Simulation summary

Calculations on Be3Zn3S4Te2 (P3m1) with DFT-HSE06 yield a computed minimum vertical band gap of 2.350 eV and a direction-averaged hole mass mh (harmonic mean) of 0.365 mₑ. Experiment gives GaAlO3 (alloy, R-3c) a band gap of 6.45 eV (film, XPS energy-loss onset). With HSE06+D3(BJ), we obtain for GaAlO3 (R3m) (at 1 GPa) a computed minimum vertical band gap of 4.359 eV. With mBEEF, we obtain for MgSnF6 (Fm-3m) a computed minimum vertical band gap of 5.985 eV. Calculations on O8 Pb1 Se2 Tl2 (R-3m, No. 166) with DFT-HSE06 yield a computed minimum vertical band gap of 5.093 eV.